Simulation summary

Formula	Space group	System	Functional	Remark	Result	experiment
Co5PdNi4	P3m1	-	DFT-PBEsol	-	N(E) within ~0.4 eV of EF 1.104 states/eV per atom; spin polarisation in the vicinity of the Fermi level -65.41 %; largest on-site spin moment 1.751 Bohr magnetons	-
calcite-type GaBO3	-	neutral H in an interstitial position, 40-site supercell, all Δμ = 0 relative to the elemental phases	DFT-PBEsol	-	defect formation enthalpy ΔHf 2.91 eV	-
MgZnSe2	P3m1	-	DFT-PBEsol	-	theoretical band gap 1.57 eV	-
low cristobalite (SiO2)	-	-	MACE-MPA-0 (machine-learned potential)	-	mean atomic volume 15.5 Å³ per atom	volume 14.35 Å³/atom (diffraction)
α-W	-	(110)-oriented surface, d_slab = 6.7 Å	DFT-PBEsol	-	N(E) within ~0.2 eV of EF 0.855 states/eV per atom	-
monoclinic Rh2CoNi2Al5	C2/m, monoclinic	-	DFT-PBEsol	-	N(E) within ~0.2 eV of EF 0.459 states/eV per atom	-
Ga4As3P	Cm	-	HSE06@PBE	-	theoretical widest gap in the density of states around EF 1.513 eV; theoretical E_LUMO − E_HOMO 1.513 eV	Ga4As3P (alloy, F-43m): band gap 1.72 eV (film, photoluminescence)
tetragonal ordered Mg0.5Cd0.5Te	I-42d, tetragonal	(110)-oriented surface, d_slab = 6.9 Å	DFT-PBEsol	-	mean nearest-neighbor separation 2.751 Å; vertical distance between the film's topmost and bottommost nuclei 4.980 Å; minimum interatomic distance 2.732 Å	-
trigonal ScAlSe3	P3m1, trigonal	-	r²SCAN+D3(BJ)	-	heat of formation -1.47 eV atom⁻¹	-
trigonal HfZr2S6	P-3m1, trigonal	(11-20)-oriented surface, d_slab = 9.4 Å	DFT-PBE	-	electron affinity 4.88 eV	-
Ni2B	I4/mcm	-	DFT (LDA)	-	N(E) within ~0.2 eV of EF 0.633 states/eV per atom	-
CaZnBiF	P4/nmm	(100) surface, 6.3 Å film	r²SCAN+SOC	doubtful: it includes the strain energy of another functional's geometry	surface energy per unit area 0.49 J m⁻²	-
orthorhombic TiO2	Pnma, orthorhombic	(001)-oriented surface, d_slab = 9.0 Å	Buckingham (force field)	-	surface energy per unit area 0.74 J m⁻²	TiO2 (rutile, P42/mnm): mean surface energy 2.2 J/m² (surface enthalpy)
monoclinic ordered In0.75Ga0.25P0.5As0.5	Cm, monoclinic	(010)-oriented surface, d_slab = 4.2 Å	DFT-PBEsol	-	mean nearest-neighbor separation 2.433 Å; vertical distance between the film's topmost and bottommost nuclei 2.719 Å; minimum interatomic distance 2.330 Å	-
trigonal Ga2AlN3	P3m1, trigonal	neutral native N interstitial, 36-site supercell, all Δμ = 0 relative to the elemental phases	DFT (LDA)	doubtful: it includes the strain energy of another functional's geometry	defect formation enthalpy ΔHf 3.01 eV	-
trigonal ordered Mg0.5Zn0.5O	P3m1, trigonal	-	vdW-DF-cx	-	theoretical widest gap in the density of states around EF 2.433 eV; theoretical E_LUMO − E_HOMO 2.433 eV	Mg0.5Zn0.5O (alloy, P63mc): band gap 4.5 eV (film)